{"compound": "C7GeSi8", "space_group": "Pm, No. 6", "method": "LAK", "calculated VBM–CBM gap [eV]": 0.00}
{"compound": "PTO", "space_group": "Pm-3m, No. 221", "system": "cell parameters taken from PbZrO3", "method": "HSEsol", "calculated VBM–CBM gap [eV]": 2.70}
{"compound": "ZrSi2O6", "space_group": "C222", "method": "HSE06@PBE", "calculated VBM–CBM gap [eV]": 6.79}
{"compound": "ordered Cd0.5Zn0.5Cl2", "system": "two-dimensional structure, both in-plane lattice constants changed by +2%", "method": "HSE06@PBE", "calculated VBM–CBM gap [eV]": 5.29}
{"compound": "ordered AlAs0.5Sb0.5", "space_group": "F-43m, No. 216", "method": "PBEsol", "calculated VBM–CBM gap [eV]": 0.45}
{"compound": "InAg3O2", "space_group": "Cmce", "system": "-1.5% biaxial strain in the (100) plane, other dimensions held", "method": "PBE+D3(BJ)", "calculated VBM–CBM gap [eV]": 0.00}
{"compound": "FeNi4Pd2Pt", "space_group": "P4mm, No. 99", "method": "PBEsol", "calculated VBM–CBM gap [eV]": 0.00}
{"compound": "ordered W0.75Mo0.25O3", "space_group": "P4, No. 75", "method": "PBEsol", "calculated VBM–CBM gap [eV]": 0.66}
{"compound": "InGa3Al2P6", "space_group": "Pm", "system": "+1.5% uniaxial strain along [010], other dimensions held", "method": "HSE06@PBE", "calculated VBM–CBM gap [eV]": 2.22}
{"compound": "rock-salt SnTe", "space_group": "Fm-3m", "system": "at 1.5 GPa", "method": "PBE0", "remark": "doubtful: the run may have ended in a false, metastable or unconverged electronic or spin state", "calculated VBM–CBM gap [eV]": 0.64, "experiment": "SnTe (NaCl type, Fm-3m) at ambient pressure: band gap 0.18 eV (300 K)"}
{"compound": "F3Ga2In2P3", "space_group": "R3, No. 146", "method": "PBE", "calculated VBM–CBM gap [eV]": 0.00}
{"compound": "WGePbO6", "space_group": "P2", "system": "at 2 GPa", "method": "HSE06@PBE", "calculated VBM–CBM gap [eV]": 4.65}
{"compound": "ordered LaGa0.5In0.5O3", "space_group": "R-3, No. 148", "method": "LDA", "calculated VBM–CBM gap [eV]": 3.59}
{"compound": "rock-salt lithium chloride", "space_group": "Fm-3m, No. 225", "method": "PBE", "calculated VBM–CBM gap [eV]": 6.45, "experiment": "band gap 9.5 eV (approximate, exciton absorption not clearly separated, optical absorption)"}
{"compound": "AlGaNSb", "space_group": "Pm, No. 6", "method": "PBE", "calculated VBM–CBM gap [eV]": 0.00}
{"compound": "BaFe2HfSi2", "space_group": "P4mm, No. 99", "system": "(100)-plane biaxial strain: -1.6%", "method": "r2SCAN+rVV10", "calculated VBM–CBM gap [eV]": 0.00}
{"compound": "SnTiSe4", "space_group": "P-3m1", "method": "r2SCAN", "calculated VBM–CBM gap [eV]": 0.00}
{"compound": "ordered Sn0.5GeSi1.5N4", "space_group": "Pm, No. 6", "system": "P = 10 GPa", "method": "HSE06@PBE", "calculated VBM–CBM gap [eV]": 4.16}
{"compound": "ordered Ga1.5Al0.5O3", "space_group": "Cm, No. 8", "system": "shear strain of +3% between the [100] and [010] directions", "method": "WC", "calculated VBM–CBM gap [eV]": 2.33, "experiment": "Ga1.5Al0.5O3 (alloy, monoclinic beta, C2/m): band gap 5.15 eV (film, XPS energy loss onset)"}
{"compound": "ordered GaP0.5As0.5", "space_group": "P3m1, No. 156", "system": "shear strain of +1.5% between the [11-20] and [1-100] directions", "method": "GW (G0W0@PBEsol)", "calculated VBM–CBM gap [eV]": 1.46, "experiment": "unstrained GaP0.5As0.5 (alloy, F-43m): band gap 2.05 eV"}
{"compound": "N2ScY", "space_group": "P3m1, No. 156", "system": "cell parameters taken from ScInN2", "method": "PBE", "calculated VBM–CBM gap [eV]": 0.00}
{"compound": "ordered Si1.5Ge0.5Pb", "space_group": "F222, No. 22", "method": "PBE", "calculated VBM–CBM gap [eV]": 0.00}
{"compound": "ordered Mg0.75Zn0.25O", "space_group": "C2/m, No. 12", "system": "(001)-plane biaxial strain: -2.4%", "method": "WC", "calculated VBM–CBM gap [eV]": 3.49}
{"compound": "carbon", "system": "two-dimensional structure, both in-plane lattice constants changed by -3%", "method": "PBEsol", "calculated VBM–CBM gap [eV]": 0.00}